CsCu3TiS4 in P-43m | r2SCAN+rVV10 | volume 23.8 Å³/atom
CaRh3B2 in P6/mmm | PBE | volume 13.2 Å³/atom; vs experimental value: volume 12.98 Å³/atom (diffraction)
Lu3Zr3B2S4 in P-3m1, spin polarization neglected | PBE | volume 17.8 Å³/atom
NaMoO2 in C2/c | r2SCAN | volume 10.7 Å³/atom
half-Heusler ScNiSb in F-43m | r2SCAN | volume 18.7 Å³/atom
B2 GdAl | r2SCAN | volume 24.0 Å³/atom
CsAgHg2I6 in P1 | r2SCAN+rVV10 | volume 40.8 Å³/atom
CuC3NH4I in P-1 | r2SCAN+rVV10 | volume 12.3 Å³/atom; vs experimental value: volume 13.11 Å³/atom (293 K, diffraction)
SrTaO2N in P4/mbm | r2SCAN | volume 13.0 Å³/atom
Tl4ZrO4 in C2/m | r2SCAN+rVV10 | volume 19.2 Å³/atom
PbOsO3 in Fd-3m | r2SCAN | volume 13.8 Å³/atom
RbLaSe2 in R-3m | r2SCAN+rVV10 | volume 33.6 Å³/atom; vs experimental value: volume 33.60 Å³/atom (153 K, diffraction)
UHf2N2 in R-3m | r2SCAN | volume 15.2 Å³/atom
AlRh(BO3)2 in R-3 | r2SCAN+rVV10 | volume 8.4 Å³/atom
AlAsO4 in F-43m | PBE | volume 20.4 Å³/atom; vs experimental value: AlAsO4 (P3121): volume 13.63 Å³/atom (293 K, diffraction)
SrRu2Si2 in I4/mmm, spin polarization neglected | PBE | volume 18.5 Å³/atom